Crystal  Space group  Case  Method  Remark  Result  experiment
C4H12F4O2Se2Sn2  P-1  -  PET-OMat-S+D3(BJ) (machine-learned potential)  -  volume 11.9 Å³ per atom  -
CoPd2PtS6  R-3  -  PBEsol  -  density of states within about 0.2 eV of the Fermi level 0.534 states/eV per atom  -
CuIn2PSe2  I-4m2  -  SevenNet-0 (machine-learned potential)  -  volume 25.7 Å³ per atom  -
MnSn2TaO8  Immm  -  r2SCAN+rVV10  -  net magnetic moment 0.33 μB per atom  -
Hf2NiSi2  C2/m  -2.4% biaxial strain in the (001) plane  LDA  -  density of states within about 0.2 eV of the Fermi level 0.508 states/eV per atom  -
Ba4Zn2PNAs2  Pm  (001) in-plane biaxial strain of -1.5%  r2SCAN  doubtful  hole mass (harmonic mean over directions) 0.333 m_e  -
YGaO3  P4mm  -  HSE06+D3  -  mean electron effective mass 0.36 electron masses  -
PdS (palladium monosulfide)  P63/mmc  (0001) in-plane biaxial strain of -2%  PBEsol  -  lattice constant a 3.515 Å; lattice constant c 5.785 Å; density 7.431 g/cm³; mean distance to the nearest neighbour 2.492 Å; shortest distance from Pd to its first shell of neighbours 2.492 Å; longest distance from Pd to its first shell of neighbours 2.892 Å  unstrained PdS (P42/m): density 6.7 g/cm³ (300 K)
ZrMoSi4C6  Pmm2  -  PBEsol  -  volume 11.6 Å³ per atom  -
LaCdPTe  R-3m  -  r2SCAN  -  density 5.469 g/cm³; mean distance to the nearest neighbour 2.893 Å; lattice constant a 4.467 Å; lattice constant c 43.22 Å; mean distance from the Te site to its 4 nearest neighbours 3.415 Å  -
PdNiSn4  P4/mmm  +0.75% uniaxial strain parallel to [001]  r2SCAN  -  calculated band gap 0.00 eV  -
BaCrO4  I41/a  at 5 GPa  B1WC  -  calculated band gap 4.03 eV  BaCrO4 (Pnma) at ambient pressure: band gap 2.63 eV (powder, UV-visible diffuse reflectance)
Cr2AuSe4  Fd-3m  -  PET-OMat-S (machine-learned potential)  -  volume 21.6 Å³ per atom  -
CdMnSi  P4/nmm  -  r2SCAN+rVV10  -  net magnetic moment 0.00 μB per atom  -
Li3AgLu4Se8  P-3m1  -  r2SCAN  -  volume 22.6 Å³ per atom  -
Al2O6BrCl  R3m  on the lattice of Tl2O6BrCl  HSE06  -  calculated band gap 3.21 eV  -